Simulation summary

compound; symmetry; system; measured; method; result
K2Mg3Te4; P1; -; -; r²SCAN+rVV10; heat of formation -1.14 eV atom⁻¹
Pb4CuSe4Cl; P3m1; -; -; HSEsol; "theoretical direct gap Eg^dir 1.02 eV; theoretical density 7.71 g/cm³; decomposition energy (negative if stable) 31 meV per atom"
ordered AlAs0.5P0.5; P-4m2; -; -; r²SCANh; theoretical energy gap 2.05 eV
LiPd3H4; Pm-3m; (111) slab; -; DFT-r2SCAN; γ_surf 0.70 J m-2
CaCdO2; R-3m; -; Cd0.5Ca0.5O (alloy, Fm-3m): optical gap = 2.83 eV; DFT-HSE06; theoretical energy gap 3.41 eV
Be2SeS; P-4m2; -; -; a fit to the RPA's screening (on r²SCAN's bands); inverse range of the dielectric screening 1.30 Å⁻¹
GdB3O6; P-1; -; -; r²SCAN, with HSE06's ε∞; top of the phonon spectrum at Γ with the LO–TO correction applied 1578 1/cm
La4Al3; I4/mmm; -; -; DFT-r2SCAN; "theoretical density 5.13 g/cm³; decomposition energy (negative if stable) 90 meV per atom; cohesive energy of the solid 4.10 eV atom⁻¹; electronic DOS g(EF) 0.51 per eV per atom"
SrLa2Mn3Sn3; P4/nmm; -; -; DFT-r2SCAN; "theoretical density 6.06 g/cm³; decomposition energy (negative if stable) 17 meV per atom; cohesive energy of the solid 3.81 eV atom⁻¹; electronic DOS g(EF) 0.11 per eV per atom"
Rh3Ir5Sb8Se6S2; P1; -; -; DFT-r2SCAN; compression modulus 136 GPa
Ti(NH3)2(CH4)F4·H2O; P1; -; -; r²SCAN+rVV10; "theoretical density 1.69 g/cm³; decomposition energy (negative if stable) 54 meV per atom; cohesive energy of the solid 3.96 eV atom⁻¹"
Ge3W4Se3S8; P3; -; -; r²SCAN+D4; "theoretical density 5.98 g/cm³; decomposition energy (negative if stable) 37 meV per atom"
TlH2PO4; P-1; -; -; r²SCAN+rVV10; heat of formation -1.69 eV atom⁻¹
Co7NiSi16; Fm-3m; -; -; DFT-r2SCAN; heat of formation -0.41 eV atom⁻¹
Ti4Ta5O; Immm; -; -; DFT-r2SCAN; compression modulus 164 GPa
CdSb2O4; P42/mbc; temperature: 900, carriers: holes, doping: 19; -; AMSET, without screening, in r²SCAN with spin-orbit coupling; "hole mobility at 900 K (AMSET) 0.0 cm2/V·s; Seebeck coefficient calculated with AMSET at 900 K and a hole concentration of 10¹⁹ cm⁻³ 574 μV/K; AMSET-calculated p-type power factor maximized over carrier concentration at 900 K 2.0 μW/(cm K²)"
ZrMo2O8; C2/c; temperature: 300; -; HSE06+D3; "HSE06 BTE lattice thermal conductivity κL in the best-conducting direction at room temperature 9.63 W/m·K; mean lattice contribution to the thermal conductivity at room temperature with all elements monoisotopic (Boltzmann equation, HSE06) 6.58 W/m·K; 4-phonon scattering normalised by total scattering for heat-transporting modes at room temperature (phonon Boltzmann equation, HSE06 hybrid DFT) 9.0 %; cutoff MFP giving half of the total lattice thermal conductivity at room temperature by the BTE with the HSE06 hybrid functional 43.8 nm; BTE-calculated a-axis lattice thermal conductivity κL at room temperature at the HSE06 level 2.79 W/m·K; κL along b at room temperature (BTE, HSE06) 7.71 W/m·K"
Y2Re3In; P63/mmc; -; -; DFT-r2SCAN; "theoretical density 11.99 g/cm³; cohesive energy of the solid 5.74 eV atom⁻¹; electronic DOS g(EF) 0.586 per eV per atom"
Al9O3N7; R3m; -; -; DFT-r2SCAN; volume per atom 10.0 Å³ per atom
Rb3KBa4Ti4Nb4O24; R3m; -; -; DFT-PBEsol; "theoretical density 5.73 g/cm³; decomposition energy (negative if stable) 20 meV per atom"
Ti3Pd5; P4/mmm; -; -; DFT-r2SCAN; heat of formation -0.63 eV atom⁻¹
Ti3GeO8; P-4m2; -; -; DFT-HSE06; heat of formation -2.80 eV atom⁻¹
TaWSi4; P4/mmm; -; -; DFT-r2SCAN; volume per atom 13.9 Å³ per atom
In2AlO2; P-3m1; -; -; DFT-r2SCAN; total magnetic moment per atom 0.00 μB per atom